orthorhombic Y2MnNiCo2 (space group Pmna), (2,2) superlattice by MACE-MPA-0 (machine-learned potential) -> average volume per atom 15.8 Å^3/atom
low-cristobalite AlPO4 by MACE-MPA-0 (machine-learned potential) -> average volume per atom 16.0 Å^3/atom [measured: AlPO4 (P3121): volume 12.86 Å³/atom (diffraction)]
orthorhombic Ga3AlSb2As2 (space group Amm2), (1,1) superlattice by PET-MAD-S 1.6 (machine-learned potential) -> average volume per atom 25.8 Å^3/atom
Fe2Co2NiPd (space group P3m1), 1 + 1 superlattice by EAM (force field) -> average volume per atom 12.0 Å^3/atom